{"formula": "K2NiF4-type Ca2SiO4", "case": "ε_biax = +2% in the (110) plane", "xc": "vdW-DF-cx", "CBM effective mass [m0]": 0.64}
{"formula": "corundum-type Mn2O3", "sg": "R-3c", "xc": "PBE", "volume [Å³/atom]": 10.1, "lab value": "Mn2O3 (Ia-3): volume = 10.44 Å³/atom (diffraction)"}
{"formula": "TaIrAl2", "sg": "I-4m2, #119", "case": "uniaxial strain ε = -2.4% along [110]", "xc": "revTPSS", "remark": "doubtful: it includes the strain energy of another functional's geometry", "strain energy Es [meV/atom]": 7.718}
{"formula": "TiSn3S8", "sg": "R-3m", "xc": "PBE", "hole effective mass (harmonic mean over directions) [m0]": 0.998, "Voigt–Reuss–Hill shear modulus [GPa]": 23.22, "aggregate Young's modulus Y (VRH) [GPa]": 57.85, "second-order elastic constant C11 [GPa]": 69.80, "second-order elastic constant C12 [GPa]": 21.21}